Calculated properties

1. zinc-blende AlP (space group F-43m), (110) surface, 5.8 Å film: PBE0@PBE electron affinity 4.67 eV
2. GaCr3 (space group Pm-3n): SCAN (remark: doubtful: it includes the strain energy of another functional's geometry) formation enthalpy 0.14 eV/atom [observed: formation enthalpy -47.1 kJ/mol, or -0.122 eV per atom (give or take 0.019, by high-temperature direct synthesis calorimetry)]
3. AlGa3As2Sb2 (space group P3m1), neutral antimony-site vacancy (V_Sb) (site 2 of 2), 32-atom supercell: PBEsol average DOS within approximately ±0.4 eV of the Fermi level 0.108 states/eV per atom
4. molybdic oxide-II, freestanding sheet, layer count 3: rev-vdW-DF2 cleavage energy E_cl 0.28 J m⁻²
5. rhombohedral bismuth triselenide, freestanding sheet, layer count 3: PBE0@PBE valence band maximum below the vacuum level 6.15 eV
6. ordered Hf0.75Zr0.25O2 (space group I-42m), neutral zirconium-on-hafnium antisite (Zr_Hf) (site 2 of 2), 24-atom supercell: PBE0 calculated widest DOS gap near the Fermi level E_F 6.791 eV, calculated gap between the highest occupied and lowest unoccupied levels 6.791 eV
7. S-Al2CuMg (001) surface, 3.5-Å-thick slab: PBE average DOS within approximately ±0.2 eV of the Fermi level 0.815 states/eV per atom
8. V2MoO8 (space group Cm): r2SCAN+rVV10 calculated smallest direct gap 1.653 eV